Calculated properties

Formula; Space group; Theory; Result; observed
diaspore (AlO(OH)); Pnma, orthorhombic; PBE; "unit cell dimension a 9.518 Å; b 2.873 Å; lattice constant c 4.440 Å"; a = 9.425 Å (Pbnm b is Pnma a, on the paper's own axes)
Tb3Fe5O12; Ia-3d, cubic; PBE; unit cell dimension a 12.448 Å; a = 12.434 Å (garnet, 290 K, neutron powder diffraction)
Heusler Ni2HfGa; -; r2SCAN+D4; unit cell dimension a 6.010 Å; a = 6.045 Å (diffraction)
Ta2NiS5; Cmcm, orthorhombic; r2SCAN-L; "unit cell dimension a 3.439 Å; b 12.689 Å; lattice constant c 15.189 Å"; a = 3.415, b = 12.146, c = 15.097 Å (orthorhombic, earlier experimental structure determination, on the paper's own axes)
hcp Zn; P63/mmc; MS2; "unit cell dimension a 2.582 Å; lattice constant c 4.857 Å"; a = 2.66, c = 4.94 Å (hcp, 298 K)
Li2B4O7; I41cd, tetragonal; PBE+D3; "unit cell dimension a 9.467 Å; lattice constant c 10.440 Å"; a = 9.47 Å
CsYTe3O8; R-3; rev-vdW-DF2; "unit cell dimension a 7.346 Å; lattice constant c 29.036 Å"; a = 7.377, c = 28.933 Å (298 K, diffraction)
Ba3Zr2S7; P42/mnm; BLYP; "unit cell dimension a 7.268 Å; lattice constant c 25.825 Å"; a = 7.079, c = 25.437 Å (n=2 Ruddlesden-Popper, with octahedral rotation, single crystal, single-crystal X-ray diffraction)
lawrencite (FeCl2); -; r2SCAN+rVV10; "unit cell dimension a 3.546 Å; lattice constant c 17.450 Å"; a = 3.593, c = 17.58 Å (lawrencite, rhombohedral)
CdSb-type ZnSb; -; PBEsol; "unit cell dimension a 6.153 Å; b 7.671 Å; lattice constant c 8.056 Å"; a = 6.162 Å (orthorhombic ZnSb, single crystal, 9 K, single-crystal XRD, on the paper's own axes)
Pd; -; revPBE+D3; unit cell dimension a 3.865 Å; a = 3.891 Å
cubic NaClO3; -; PBE0; unit cell dimension a 6.618 Å; a = 6.58 Å (G0_1 (NaClO3 type), diffraction)
MnPSe3; R-3, rhombohedral; LAK; "unit cell dimension a 6.490 Å; lattice constant c 20.852 Å"; a = 6.38 Å
AuCu3-type LuPt3; -; r2SCAN+rVV10; unit cell dimension a 4.034 Å; a = 4.027 Å (diffraction)
RbFeMo2O8; P-3m1, trigonal; r2SCAN; "unit cell dimension a 5.700 Å; lattice constant c 7.458 Å"; a = 5.69, c = 7.48 Å
GdAg2; I4/mmm, tetragonal; revPBE; "unit cell dimension a 3.816 Å; lattice constant c 9.506 Å"; a = 3.743, c = 9.352 Å (diffraction)
rock-salt GdN; -; HSE06+D3; unit cell dimension a 4.916 Å; a = 4.99 Å (NaCl type)
Ba2YGaTe5; Cmc21, orthorhombic; PBE; "unit cell dimension a 4.500 Å; b 20.562 Å; lattice constant c 14.208 Å"; a = 4.441, b = 20.035, c = 14.053 Å (153 K, diffraction, on the paper's own axes)
cubic perovskite TlMnCl3; -; MS2; unit cell dimension a 4.990 Å; a = 5.02 Å (G0, cubic perovskite, 330 K)
Hf3Ge2; P4/mbm, tetragonal; OFR2; "unit cell dimension a 7.084 Å; lattice constant c 3.670 Å"; a = 7.06, c = 3.72 Å (U3Si2 type)
monazite SmPO4; -; revPBE+D3; "unit cell dimension a 6.374 Å; b 6.914 Å; lattice constant c 8.078 Å; β 126.18 °"; b = 6.888 Å (diffraction, on the paper's own axes)
C15 NbCo2; Fd-3m, cubic; r2SCAN; unit cell dimension a 6.778 Å; a = 6.755 Å (MgCu2 type)
NaLuS2; R-3m, rhombohedral; rVV10; "unit cell dimension a 3.911 Å; lattice constant c 19.810 Å"; a = 3.891 Å (X-ray diffraction)
KNbO3; Pm-3m; SCAN; unit cell dimension a 3.990 Å; a = 4.007 Å (cubic perovskite)